Simulation summary

Calculations on Li2 Se12 Ta7 (space group P-31m, No. 162) with r2SCAN yield a ΔHf of -1.00 eV atom⁻¹.
In experiments on Ag2S (P21/c), the volume is 18.93 Å³/atom (diffraction). With HSE06, we obtain for silver(I) sulfide (space group Pn-3m, No. 224) an atomic volume of 26.9 Å³/atom.
In the lab, SnO2 (P42/mnm) shows a density of 7 g/cm³ (cassiterite, synthetic) and a cohesive energy of 1370 kJ/mol, or 4.733 eV per atom (tetragonal, atomization energy at 0 K). With r2SCAN+rVV10, we obtain for rutile stannic oxide a density of 6.95 g/cm^3, an energy above the lowest-energy combination of other phases of -548 meV per atom and an E_coh per atom of 5.01 eV atom⁻¹.
With r2SCAN, we obtain for Ge1 Ir1 Ta1 (space group Pnma, No. 62) an atomic volume of 15.4 Å³/atom.
Calculations on strontium nickelate (space group P-3c1, No. 165) with r2SCAN+U, with faces that a learned potential relaxed and DFT didn't yield a formation energy of a 5 nm nanoparticle from MLIP-relaxed slabs (no DFT relaxation) of -1.753 eV atom⁻¹.
Calculations on interstitial helium in C3 O6 Zr7 (space group P-31m, No. 162) with r2SCAN yield a change in total magnetic moment of the cell on adding one He atom of 0.00 Bohr magnetons.
Calculations on Ga1 Rh1 Zn2 (space group Cmme, No. 67) with r2SCAN+rVV10 yield a bulk elastic modulus of 157 GPa.
With r2SCAN, we obtain for Ba1 Ge2 N2 Pt2 Sc4 Sr1 Th2 (space group Pmma, No. 51) an atomic volume of 22.2 Å³/atom.
With r2SCAN+rVV10, we obtain for Hg3 Mg8 Tc1 Te12 (space group P1, No. 1) a bulk elastic modulus of 40 GPa.
Calculations on KTi3Sn2Sb3 (space group P6/mmm) with HSE06 yield a calculated band gap of 0.00 eV.
With r2SCAN+U, we obtain for Ge1 Mg35 Mn4 O40 (space group Cm, No. 8) a maximum magnetic moment on an individual atom of 4.21 Bohr magnetons and a FM stabilisation energy against the most favourable competing order of -49 meV per magnetic atom.
With r2SCAN+rVV10, we obtain for Be1 Bi2 O9 Ta1 V1 (space group Cm, No. 8) a density of 8.22 g/cm^3, an energy above the lowest-energy combination of other phases of 128 meV per atom and an E_coh per atom of 5.72 eV atom⁻¹.